Calculated properties

1. GdAlO₃ (space group R3̄c): PBEsol+SOC (remark: doubtful) largest spin moment on one atom 6.745 μB, largest orbital moment on one atom, in size 0.016 μB; vs measured: GdAlO3 (Pnma): ordered moment 6.1 μB (for Gd, below 0.83 of the Néel temperature, neutron diffraction)
2. MnCr2SnO6 (space group R3): r2SCAN+rVV10 largest spin moment on one atom 4.255 μB
3. NiCl2 (space group P63mc), sheet, 3 layers: hybrid DFT (HSE06) largest spin moment on one atom 1.604 μB
4. CaV₂O₅ (space group Pmmn): DFT-PBEsol largest spin moment on one atom 0.691 μB
5. VMoO₅ (space group P4/n): DFT (LDA) (remark: doubtful: the moment doesn't fit the electron count, so bands are partly filled on this k-mesh) largest spin moment on one atom 0.563 μB; vs measured: ordered moment 0.41 μB (for V, 2 K, neutron powder diffraction)
6. Sr₂Cu₂CoO₂Se₂ (space group I4/mmm): hybrid DFT (HSE06) largest spin moment on one atom 2.698 μB
7. BaMoF₆ (space group R3̄m), (112̄0) face, 7.5 Å thin film: HISS largest spin moment on one atom 1.267 μB
8. ordered Mg₀.₅Zn₁.₅SnO₄ (space group Imm2), neutral V(Zn) (6-fold site), 28-atom supercell: r2SCAN+D3(BJ) largest spin moment on one atom 0.329 μB